{"formula": "cubic SrTiO3", "xc": "HSE06+D3", "single-crystal elastic constant C33 [GPa]": 388, "single-crystal elastic constant C44 [GPa]": 131, "single-crystal elastic constant C66 [GPa]": 131, "expt.": "C44 123.6 GPa (cubic, single crystal)"}
{"formula": "BaNd2Ti3O10", "sg": "P21/m", "xc": "HSEsol", "remark": "it relaxed far from the starting structure", "high-frequency dielectric constant": 4.55}
{"formula": "cubic perovskite KMgF3", "xc": "LDA", "remark": "the highest polar mode's", "Γ-point TO mode frequency [cm-1]": 513}
{"formula": "BaEr2ZnO5", "sg": "Pnma", "xc": "revPBE", "atomic volume [Å^3/atom]": 14, "expt.": "volume 13.72 Å³/atom (diffraction)"}
{"formula": "vacancy-ordered double perovskite Rb2SnBr6", "sg": "Fm-3m", "xc": "vdW-DF-cx", "enthalpy of formation [eV per atom]": -1.2}
{"formula": "perovskite KNiF3", "sg": "Pm-3m", "xc": "B3LYP", "site-resolved spin magnetic moment of Ni [μB]": 1.73, "expt.": "ordered moment 2.2 μB (perovskite, for Ni)"}
{"formula": "NaV2O4", "sg": "C2/c", "xc": "MS2", "cell length a [Å]": 11.691, "unit cell dimension b [Å]": 5.865, "lattice parameter c [Å]": 4.952, "lattice angle β [deg]": 104.95}
{"formula": "Na3WO4Cl", "sg": "P4/nmm", "case": "r²SCAN-relaxed geometry", "xc": "G0W0 from HSE06", "calculated band gap [eV]": 8.0}
{"formula": "calcite-type GaBO3", "xc": "LAK", "cell length a [Å]": 4.603, "lattice parameter c [Å]": 14.369, "expt.": "a = 4.571, c = 14.192 Å (single crystal, 293 K, single-crystal X-ray diffraction)"}
{"formula": "B4C", "sg": "Cm", "xc": "HSE06", "high-frequency dielectric constant": 6.50}
{"formula": "K2AgIn3Se6", "sg": "C2/c", "xc": "LDA", "cell length a [Å]": 11.481, "unit cell dimension b [Å]": 11.480, "lattice parameter c [Å]": 20.857, "lattice angle β [deg]": 98.20}
{"formula": "alpha-Sb5O7I", "case": "using the r2SCAN-rVV10 relaxed structure", "xc": "an optimally tuned hybrid with spin-orbit coupling", "calculated minimum direct energy gap [eV]": 4.25, "expt.": "optical gap 3.3 eV (2MC, single crystal, 298 K, optical absorption edge)"}
{"formula": "half-Heusler HfPdSn", "xc": "r2SCAN+D4", "enthalpy of formation [eV per atom]": -0.8}
{"formula": "Re2O7", "sg": "P212121", "xc": "HSEsol", "enthalpy of formation [eV per atom]": -1.5, "expt.": "formation enthalpy -297.5 kcal/mol (298 K)"}
{"formula": "BaCuTeF", "sg": "P4/nmm", "case": "r²SCAN-relaxed geometry", "xc": "HSE06 with spin-orbit coupling", "calculated minimum direct energy gap [eV]": 1.72, "expt.": "band gap 2.3 eV (P4/nmm, 298 K, bulk)"}
{"formula": "BaMn2As2", "sg": "I4/mmm", "xc": "revPBE+D3", "enthalpy of formation [eV per atom]": -0.7}